{"formula": "Hf2ZrSnS8", "sg": "P-1", "case": "atomic ordering with P-1 symmetry", "xc": "HSE06+D3(BJ)", "computed band gap [eV]": 1.44}
{"formula": "Mn2CoPt2Cu3", "sg": "Amm2", "xc": "PBEsol+DMFT", "computed band gap [eV]": 0.00}
{"formula": "HfGeSn2Se8", "sg": "P-1", "xc": "HSE06+D3(BJ)", "remark": "doubtful", "computed band gap [eV]": 0.30}
{"formula": "double perovskite Sr2YTaO6", "expt.": "optical gap 4.7 eV (at room temperature, from the onset of optical absorption)", "xc": "hybrid DFT (HSE06)", "computed band gap [eV]": 5.45}
{"formula": "ZrTiGe2O8", "sg": "I-4", "case": "+2.4% (001) biaxial strain, out-of-plane dimension fixed", "xc": "DD-r2SCANH", "computed band gap [eV]": 4.46}
{"formula": "C11H7N", "sg": "P21", "case": "1.5 GPa", "xc": "HSE06+D3", "computed band gap [eV]": 3.33}
{"formula": "ramsdellite TiO2", "case": "[010] axis strained uniaxially by -1.5%", "expt.": "TiO2 (TiO2(B)): band gap 3.0 eV (n-type)", "xc": "hybrid DFT (HSE06)", "computed band gap [eV]": 4.20}
{"formula": "Nb2V2Si3", "sg": "C2/m", "xc": "hybrid DFT (HSE06)", "computed band gap [eV]": 0.00}
{"formula": "CsNaBr2", "sg": "P4/nmm", "case": "+1.5% (001) biaxial strain, out-of-plane dimension fixed", "xc": "hybrid DFT (HSE06)", "computed band gap [eV]": 5.04}
{"formula": "Ni10AlGaAs2", "sg": "I4/mmm", "xc": "optB86b-vdW", "computed band gap [eV]": 0.00}
{"formula": "TiSn3S8", "sg": "P3m1", "xc": "r2SCAN+D3(BJ)", "computed band gap [eV]": 0.82}
{"formula": "CrRuP", "sg": "Pnma", "case": "+2.4% (001) biaxial strain, out-of-plane dimension fixed", "xc": "DFT (r2SCAN)", "remark": "doubtful: the gap is so narrow that the bands may be crossed or inverted", "computed band gap [eV]": 0.04}